Calculated properties

According to PBEsol, wurtzite zinc monoxide (P63mc) (under biaxial strain of +1.5% in the (0001) plane) has a mean atomic volume of 12.0 Å³/atom. Measurements on unstrained ZnO (P63mc) find a volume of 11.90 Å³/atom (293 K, diffraction). According to LDA, Nb1 O6 Sr2 Ti1 (P4/mmm) (under biaxial strain of +4.5% in the (100) plane, other dimensions fixed) has an average nearest-neighbour interatomic distance of 2.154 Å, a shortest bond length from O to its first coordination sphere of 1.966 Å and a largest O–ligand distance in the first coordination shell of 2.054 Å.